Calculated properties

With LDA, we obtain for a sheet of GeP (+1.5% biaxial strain in its plane) an ionization energy of 5.84 eV.
Calculations on Zn$_2$SSe [P$\bar{4}$m2] (P$\bar{4}$m2 ordering, 67% unlike pairs) with HSE06@PBE yield a computed band gap of 2.73 eV.
With PBEsol, we obtain for MnCo$_2$Pd$_5$ [Pm] a mean distance from the Mn site to its 12 nearest neighbours of 2.675 Å.
Calculations on WSeTe [P$\bar{6}$m2] (P$\bar{6}$m2 ordering, 0% unlike pairs) with r²SCAN yield a computed band gap of 0.65 eV.
As measured, Ta2O5 (Amm2) has a band gap of 4.0 eV (powder, diffuse reflectance). With WC, we obtain for tantalum pentoxide (Ta$_2$O$_5$) [Pmm2] a computed smallest direct gap of 2.625 eV.
Calculations on GaCoO3 [Pm-3m] with SevenNet-l3i5 (machine-learned potential) yield a longitudinal speed of sound in a polycrystal of 6.437 km/s, a transverse speed of sound in a polycrystal of 2.359 km/s and an elastic Debye temperature of 369.4 K.
Experimentally, SnO2 (P42/mnm) has a formation enthalpy of -580.7 kJ/mol (tetragonal, 298 K). Calculations on rutile tin dioxide with r2SCAN+rVV10 (remark: doubtful: it includes the strain energy of another functional's geometry) yield a formation energy of -2.04 eV/atom.
In the lab, WO3 (P4/nmm) shows a volume of 13.83 Å³/atom (diffraction). Calculations on α-tungsten trioxide [P4/nmm] with r²SCAN yield a volume of 14.0 Å³/atom.
With rSCAN, we obtain for MoNiSi$_4$ [R$\bar{3}$m] (2.5 GPa) (remark: doubtful) a density of states within about 0.2 eV of the Fermi level of 0.206 states/eV per atom.
Experiment gives unstrained HgS (cinnabar (alpha), P3121) a band gap of 2.1 eV (direct). With HSE06, we obtain for cinnabar (mercury sulfide) [P3$_2$21] ((0001) plane strained biaxially by -1%) a computed smallest direct gap of 1.958 eV.
When ZrN (Fm-3m) is measured, the shear modulus is 157 GPa (cubic rocksalt), the Young's modulus is 510 GPa (fcc), the C11 is 471 GPa (rock salt) and the C12 is 88 GPa (295 K, neutron scattering). With rVV10, we obtain for rocksalt zirconium nitride [Fm$\bar{3}$m] a density of states within about 0.4 eV of the Fermi level of 0.339 states/eV per atom, a shear modulus (Hill average) of 144.5 GPa, a Young's modulus (Hill average) of 361.4 GPa, an elastic constant C11 of 430.3 GPa, an elastic constant C12 of 193.6 GPa and an elastic constant C13 of 103.1 GPa.
Calculations on CdHg3SeTe3 [P4/mmm] with PBEsol yield a volume of 26.1 Å³/atom.